Computed values

When a sheet of MoSSe (-1.5% biaxial strain in its plane) is calculated with PBEsol (remark: without LO-TO splitting), the highest phonon wavenumber at q = 0 (without LO–TO splitting) is 433 cm⁻¹. When O8Si3Sn (space group No. 10) is calculated with r2SCAN0, the calculated lowest direct band-gap energy E_dir is 5.906 eV. We ran PBEsol on a free-standing 2D crystal of MoS2SeTeW (uniaxial strain of +1.6% parallel to the shortest primitive vector, no Poisson relaxation) and found that its energy relative to the unstrained structure is 2.823 meV atom⁻¹ and its uniaxial stress (tension positive) is 1.902 N/m. We ran PET-OMAD-S (machine-learned potential) on As2Ga3P (space group No. 186) and found that its formation energy is -0.33 eV/atom. We ran r2SCANh on CuAu-I ordered As2GaIn and found that its calculated lowest direct band-gap energy E_dir is 0.811 eV. In experiments on Ga0.5In0.5As (alloy, F-43m), the band gap is 0.81 eV. When GeLi2S3 (space group No. 9) is calculated with PBE+D3(BJ) (remark: doubtful), the conduction-band effective mass is 0.63 mₑ. We ran PBEsol on Mo3N4Ta3 (space group No. 99) (uniaxial strain ε = +1% along [110]) and found that its density of states N(E) averaged over approximately E_F ± 0.2 eV is 0.347 states/eV per atom. When Fe2PdNi (space group P3m1) is calculated with PBEsol, the formation energy is 0.09 eV/atom. We ran r2SCAN+D3(BJ) on NbOCl3 (space group P42/mnm) (at 1.5 GPa) and found that its calculated lowest direct band-gap energy E_dir is 2.816 eV. We ran LDA on tetragonal BiClO and found that its average volume per atom is 18.0 Å³/atom. Experimentally, it has a volume of 18.59 Å³/atom (diffraction). We ran PBEsol on TiFeO3 (space group R3c) and found that its formation energy is -2.27 eV/atom. Measurements on TiFeO3 (R-3) find a formation enthalpy of -1246.4 kJ/mol (298 K). When cubic perovskite LiO3Ta is calculated with GW (G0W0@PBE), the calculated lowest direct band-gap energy E_dir is 4.380 eV. Experiment gives LiO3Ta (R3c) a smallest direct gap of 4.9 eV (298 K).